## (401) monoclinic FeSi surface (space group C2/m)
DFT-r2SCAN results
surface energy per unit area: 1.8 J m-2

## monoclinic LiSc$_2$O$_3$ (space group C2/m)
DFT-r2SCAN results
ρ$_{calc}$: 3.89 g/cm³
formation energy with respect to competing phases: 56 meV per atom
cohesive energy: 6.21 eV/atom
D(E$_F$): 0.33 per eV per atom

## Be2C (space group Fm-3m)
diffusion Monte Carlo on cohesion (with LDA's fixed nodes) results
DMC cohesive energy: 5.05 eV/atom
experimental value: cohesive energy = 5.12 eV per atom (cubic, atomization energy from thermochemical data at 298 K)

## monoclinic Ti$_4$Ru$_3$Cu$_3$ (space group P2$_1$/m)
DFT-r2SCAN results
ρ$_{calc}$: 8.31 g/cm³
formation energy with respect to competing phases: 12 meV per atom
cohesive energy: 5.46 eV/atom
D(E$_F$): 0.31 per eV per atom

## Y2TiSnO6 (space group P21/m)
r2SCAN+rVV10 results
ρ$_{calc}$: 5.24 g/cm³
formation energy with respect to competing phases: 38 meV per atom
cohesive energy: 6.72 eV/atom

## tetragonal K$_4$Re$_2$OCl$_{10}$ (space group I4/mmm)
r2SCAN+rVV10 results
mean atomic volume: 25 Å3/atom

## Fe3NiGe4 (space group R3)
DFT-r2SCAN results
modulus of rigidity: 69 GPa
Young modulus: 173 GPa

## (001) triclinic K$_2$NiC$_{25}$N(PF$_6$)F$_4$ surface (space group P1)
r2SCAN+rVV10 results
surface energy per unit area: 0.2 J m-2

## tetragonal Zr$_2$Ge (space group I4/mcm)
DFT-r2SCAN results
K$_0$: 127 GPa

## triclinic Te$_2$SO$_3$ (space group P1)
r2SCAN+rVV10 results
mean atomic volume: 20 Å3/atom

## orthorhombic RaSnWO$_6$ (space group Pnma)
DFT-r2SCAN results
ρ$_{calc}$: 6.77 g/cm³
formation energy with respect to competing phases: 85 meV per atom
cohesive energy: 5.73 eV/atom

## (110) triclinic HgSiS$_2$F$_6$ surface (space group P-1)
DFT-r2SCAN results
ionization potential: 7.3 eV

## CeYPaO6 (space group P3m1)
DFT-r2SCAN results
ρ$_{calc}$: 7.79 g/cm³
formation energy with respect to competing phases: 20 meV per atom
cohesive energy: 7.40 eV/atom

## tetragonal BaAgCuTiSe$_4$ (space group I-4)
DFT-r2SCAN results
mean atomic volume: 26 Å3/atom

## orthorhombic Li$_2$BeC$_3$ (space group Pmma)
DFT-r2SCAN results
modulus of rigidity: 95 GPa
Young modulus: 229 GPa

## SrScO (space group P2/m)
DFT-r2SCAN results
ΔH$_f$: -2.1 eV/atom

## rock-salt CaS
the RPA on formation and cohesion (on r2SCAN's orbitals) results
formation energy from exact exchange plus RPA correlation (EXX+RPA): -2.45 eV/atom
E$_{coh}$ (RPA): 4.60 eV/atom
experimental value: formation enthalpy = -480 kJ/mol (298 K), cohesive energy = 224.1 kcal/mol (experimental atomization energy per formula unit)

## triclinic RhMo$_3$O$_{12}$ (space group P1)
r2SCAN+U results
ρ$_{calc}$: 4.67 g/cm³
formation energy with respect to competing phases: 135 meV per atom

## orthorhombic PaReN$_3$ (space group Pnma)
DFT-r2SCAN results
K$_0$: 282 GPa

## RaAg2Au4 (space group C2/c)
DFT-r2SCAN results
ΔH$_f$: -0.3 eV/atom

## BaYNiO4 (space group P4/mmm)
r2SCAN+U results
largest atomic magnetic moment: 0.83 μB
net magnetization: 0.00 T
energy of the lowest non-ferromagnetic order relative to the ferromagnetic state: -1 meV per magnetic atom

## SmCrS3 (space group Pnma)
r2SCAN linear response results
magnon bandwidth from linear-response theory: 66 meV
θ$_{CW}$ (linear response): -48 K
spin-wave velocity (linear response): 13.4 km s⁻¹
mean-field T_N from linear-response exchange constants: 261 K

## monoclinic Cu$_2$AgIn$_3$ (space group Cm)
DFT-r2SCAN results
mean atomic volume: 19 Å3/atom

## (221) cubic CoTe$_2$ surface (space group Pa-3)
r2SCAN+rVV10 results
surface energy per unit area: 0.8 J m-2

## trigonal RbCr$_3$O$_8$ (space group P-3)
DFT-r2SCAN results
remark: the magnetic order is undecided
largest atomic magnetic moment: 2.24 μB
net magnetization: 0.19 T
energy of the lowest non-ferromagnetic order relative to the ferromagnetic state: 0.0 meV per magnetic atom

## tetragonal ThOsSiO (space group P4/nmm)
DFT-r2SCAN results
modulus of rigidity: 70 GPa
Young modulus: 184 GPa

## LuFe2CrO6 (space group P1)
r2SCAN+U results
largest atomic magnetic moment: 3.95 μB
net magnetization: 0.14 T
energy of the lowest non-ferromagnetic order relative to the ferromagnetic state: -152 meV per magnetic atom

## orthorhombic CuZn$_3$O$_3$ (space group P2$_1$2$_1$2)
DFT-r2SCAN results
ΔH$_f$: -1.3 eV/atom

## tetragonal Cs$_4$Sb$_2$IBrCl$_{10}$ (space group P4mm)
HSEsol results
net magnetization: 0.0 μB/atom

## monoclinic Sr$_2$Fe$_2$As$_3$P (space group Pm)
DFT-r2SCAN results
mean atomic volume: 22 Å3/atom

## rhombohedral TlZn$_2$AuO$_4$ (space group R-3m)
DFT-r2SCAN results
remark: the crystal is unstable
energy to release solid Zn: 2.65 eV per Zn atom

## orthorhombic Mo$_2$GaB$_2$ (space group Cmmm)
DFT-r2SCAN results
ρ$_{calc}$: 8.50 g/cm³
cohesive energy: 5.61 eV/atom
D(E$_F$): 0.444 per eV per atom